DFT results

According to DFT (PBE), Ag2InSn intermetallic [P-6m2, no. 187] has a lowest zone-center optical phonon frequency (negative if imaginary) of 32.11 1/cm.
At the DFT (r2SCAN) level, a two-dimensional crystal of palladium selenide (PdSe2) shows an ionization energy of 5.6 eV.
According to DFT (PBE), NiWNb2Mo4 intermetallic [P4/mmm, no. 123] (under biaxial strain of +1% in the (001) plane) (remark: doubtful) has an E(ε) − E(0) of 3.650 meV atom⁻¹.
According to rSCAN, Nb has an electronic DOS in a window of about ±0.2 eV centered on the Fermi energy of 1.465 states/eV per atom and a Fermi-surface average of v_F of 5.821 10⁵ m/s.
At the DFT (PBE) level, a two-dimensional crystal of CdFePBr (remark: not the ground state) shows a workfunction of 5.3 eV.
At the WC level, SrRuO3 [P4/mmm] shows an electronic DOS in a window of about ±0.4 eV centered on the Fermi energy of 0.696 states/eV per atom and a maximum atom-resolved spin moment of 0.866 Bohr magnetons. In experiments on SrRuO3 (perovskite, Pnma), the ordered moment is 1.4 μB (for Ru, neutron diffraction).
According to MACE-MPA-0 (machine-learned potential), InAl3P2As2 [Pmm2, no. 25] has a V/N of 23 A^3/atom.
At the PET-MAD-S 1.6 (machine-learned potential) level, CdGeCS [Pmm2] shows a lowest zone-center optical phonon frequency (negative if imaginary) of 95.59 1/cm.
According to DFT (r2SCAN), lead mercury sulfide (PbHgS2) [R-3m, no. 166] (at 1 GPa) has a V/N of 23 A^3/atom.
At the DFT (PBEsol) level, aluminum nitride (AlN) [P6_3/mmc, no. 194] shows an energy difference ΔE vs. the rock salt (B1) structure of 165.3 meV atom⁻¹.
According to MACE-MPA-0 (machine-learned potential), InGa3Al2N6 [Cm] (-1% uniaxial strain along [100]) has an E(ε) − E(0) of 0.950 meV atom⁻¹ and a uniaxial normal stress (compression negative) of -2.535 GPa.
According to DFT (PBEsol), lanthanum iron aluminum oxide (LaFeAl2O6) [I-42m, no. 121] (remark: not the ground state) has a mass per unit volume of 5.735 g/cm³, an average nearest-neighbor distance of 1.961 Å, an a of 5.209 Å, a c-axis lattice parameter of 7.357 Å and a mean Fe-site bond distance (CN = 4) of 2.084 Å.
At the DFT (PBE) level, lead hafnium titanium selenide (Pb3HfTi2Se9) [Cmmm, no. 65] shows an electronic DOS in a window of about ±0.4 eV centered on the Fermi energy of 0.339 states/eV per atom.
At the Tersoff (force field) level, beta-SiC shows a V/N of 10 A^3/atom. In the lab, it shows a volume of 10.35 Å³/atom (diffraction).
At the PET-OMat-S+D3(BJ) (machine-learned potential) level, indium phosphide (InP) (under biaxial strain of +2% in the (001) plane) shows a V/N of 26 A^3/atom. Experiment gives unstrained InP (F-43m) a volume of 25.03 Å³/atom (diffraction).
According to rev-vdW-DF2, SnPbSTe [Pmn2_1, no. 31] (under biaxial strain of -1% in the (010) plane) has a longest Pb–neighbour distance in the first coordination sphere of 2.887 Å and a (010) out-of-plane strain of 0.228 %.
At the DFT (PBEsol) level, Hf2Ni intermetallic [I4/mcm, no. 140] shows a V/N of 17 A^3/atom. When it is measured, the volume is 17.95 Å³/atom (diffraction).
At the revPBE level, lithium copper lead nitride (LiCuPbN2) [P-4m2, no. 115] (remark: doubtful) shows an electronic DOS in a window of about ±0.2 eV centered on the Fermi energy of 0.154 states/eV per atom.
At the SevenNet-l3i5 (machine-learned potential) level, AgIn2Sn [R3m] shows a lowest zone-center optical phonon frequency (negative if imaginary) of 11.00 1/cm.
According to PET-OMat-S (machine-learned potential), silver dysprosium sulfide (AgDyS2) [R-3m, no. 166] has a formation energy of -1.3 eV atom⁻¹.
At the HSEsol level, TiPtGe [F-43m] (on the lattice of HfPtGe) shows a calculated minimum vertical band gap of 2.323 eV.
At the DFT (r2SCAN) level, ZrNb4C2N3 [R-3m, no. 166] (at 5 GPa) shows an electronic DOS in a window of about ±0.2 eV centered on the Fermi energy of 0.393 states/eV per atom.
At the PET-OMat-S (machine-learned potential) level, zirconium tantalum carbide (ZrTa4C5) [C2/m, no. 12] shows a V/N of 12 A^3/atom.
According to GFN1-xTB (tight binding), α-Si3N4 [P31c] (+1% biaxial strain in the (0001) plane) has an average electron effective mass of 0.81 mₑ. In experiments on Si3N4 (amorphous), the electron mass is 0.5 m_e (film, approximate value).